According to HSE06, hexagonal ZrReSi (P-62m, #189) has a DOS within ~0.2 eV of E_F of 0.212 states/eV per atom.
According to SevenNet-l3i5+D3(BJ) (machine-learned potential), monoclinic InAlSe3 (C2/m, #12) (at 3 GPa) has a lowest zone-centre optic mode frequency (negative when imaginary) of 32.21 cm⁻¹.
At the PBEsol level, rhombohedral AuCNS (R3m, #160) (remark: without LO-TO splitting) shows a maximum zone-center phonon frequency (no LO-TO splitting) of 2150 cm⁻¹.
According to rVV10, monoclinic TaMn2S6 (C2/m, #12) has a volume per atom of 18.8 Å3/atom.
According to PBEsol, tetragonal Mg2TaPt3 (P4/mmm, #123) has a volume per atom of 15.6 Å3/atom.
At the LDA level, tetragonal Pt4Pd3Si (I4/mmm, #139) (+3.38% shear strain between [110] and [001]) shows a DOS within ~0.2 eV of E_F of 1.000 states/eV per atom.
According to PET-MAD-S 1.6 (machine-learned potential), orthorhombic NbCu2 (Immm, #71) (remark: doubtful: it relaxed to a cell whose proportions differ from the given one's by over 8%) has an enthalpy of formation of 0.08 eV/atom.
At the PBEsol level, defect chalcopyrite CdAl2Te4 (I-4) shows a volume per atom of 31.7 Å3/atom.
According to rVV10, Ca2Ag3Au3Ga4 (Imm2) (remark: doubtful: it includes the strain energy of another functional's geometry) has a mixing enthalpy with respect to Cmmm CaAg3Ga2 and Cmmm CaAu3Ga2 of -20.67 meV/atom.
At the r2SCAN level, tetragonal YRuPdSi2 (I-4m2, #119) shows an intrinsic resistivity at 300 K of 21.9 uOhm cm.
According to rev-vdW-DF2, tetragonal ScAu2Sn (I4/mmm, #139) has a volume per atom of 20.1 Å3/atom.
According to r2SCAN, rhombohedral RbInO2 (R-3m, #166) (+3% uniaxial strain along [0001]) has an average lateral strain of -0.485 %.
At the HSE12 level, cubic NbNi2 (Fd-3m, #227) shows a volume per atom of 12.6 Å3/atom.
According to r2SCAN, orthorhombic MgCdTe2 (Pmc21, #26) has an enthalpy of formation of -0.81 eV/atom.
According to r²SCAN+SOC, rhombohedral Sc4Au3In (R-3m, #166) (+1% biaxial strain in the (10-10) plane) has a volume per atom of 20.2 Å3/atom.
At the LDA level, InAl5N6 (P31m) shows an enthalpy of formation of -1.45 eV/atom.
According to PET-OMat-S (machine-learned potential), MgRuIrSn (F-43m) has a G_Hill of 88.89 GPa, a Hill-averaged Young's modulus of 227.2 GPa, a c11 of 269.7 GPa, a c12 of 121.4 GPa, a c44 of 100.3 GPa and a polycrystalline Poisson's ratio ν (Hill average) of 0.278.
At the WC level, monoclinic TaTi3Si4 (Pm, #6) shows a volume per atom of 14.7 Å3/atom.
At the SevenNet-0 (machine-learned potential) level, cubic V4Co4SiGe3 (P-43m, #215) (at 16 GPa) shows a volume per atom of 12.9 Å3/atom.
At the r2SCAN level, orthorhombic Sr2CuGe (Amm2, #38) shows a mass density of 4.510 g/cm3, an average nearest-neighbor distance ⟨d_NN⟩ of 2.792 Å, a unit-cell edge length a of 4.458 Å, a lattice constant b of 4.813 Å, a length of lattice vector c of 10.69 Å and an average distance from the Cu site to its 2 nearest neighbors of 2.435 Å.
According to r2SCAN, eta-trimanganese dinitride (I4/mmm, #139) (+3% biaxial strain in the (001) plane, other dimensions held) has a DOS within ~0.4 eV of E_F of 0.260 states/eV per atom, a highest zone-center phonon frequency of the computed cell of 648.1 cm⁻¹, a largest local spin magnetic moment μ_spin of 3.665 Bohr magnetons, an energy relative to the unstrained structure of 18.44 meV/atom and an average in-plane stress (tensile positive) of 8.820 GPa. In experiments on unstrained Mn3N2 (I4/mmm), the ordered moment is 3.4 μB (for Mn, 11 K, neutron powder diffraction).
According to HSE06, orthorhombic Sc3IrGaAl2Ge2 (Amm2, #38) (remark: doubtful: it includes the strain energy of another functional's geometry) has an enthalpy of formation of -0.98 eV/atom.
At the r²SCAN+D3(BJ) level, tetragonal germanium disulphide (P42/nmc, #137) (+2.4% shear strain between [100] and [001]) shows an energy relative to the unstrained structure of 0.447 meV/atom and a tangential stress of 0.309 GPa.
According to PBEsol, Cs2GeCl5Br (I4mm) (+0.8% uniaxial strain along [110]) has a volume per atom of 30.5 Å3/atom.
According to r2SCAN, Ge2Si3C2 (R3m) (at 4 GPa) (remark: without LO-TO splitting) has a maximum zone-center phonon frequency (no LO-TO splitting) of 797 cm⁻¹.
According to PBEsol, monoclinic Sr2N2F (C2/c, #15) has an enthalpy of formation of -1.61 eV/atom.
According to HSE06, trigonal potassium bismuth disulfide (P-3m1, #164) has a volume per atom of 27.5 Å3/atom. When KBiS2 (R-3m) is measured, the volume is 27.18 Å³/atom (293 K, diffraction).
At the r2SCAN level, rhombohedral lanthanum aluminium oxide (R-3c, #167) shows a volume per atom of 10.9 Å3/atom. Experimentally, it has a volume of 11.05 Å³/atom (diffraction).
At the PBEsol level, rhombohedral ScAlF6 (R-3, #148) shows a volume per atom of 13.9 Å3/atom.
At the PBEsol level, monoclinic MgBe2SeS2 (Cc, #9) (remark: without LO-TO splitting) shows a maximum zone-center phonon frequency (no LO-TO splitting) of 561 cm⁻¹.
At the LDA level, Zr4AuSnC2 (P-6m2) (remark: doubtful: it includes the strain energy of another functional's geometry) shows an enthalpy of formation of -0.80 eV/atom.
At the rev-vdW-DF2 level, tetragonal NaLiAg2HfS4 (P-42m, #111) (+1% biaxial strain in the (001) plane) shows a computed band gap E_g of 1.59 eV.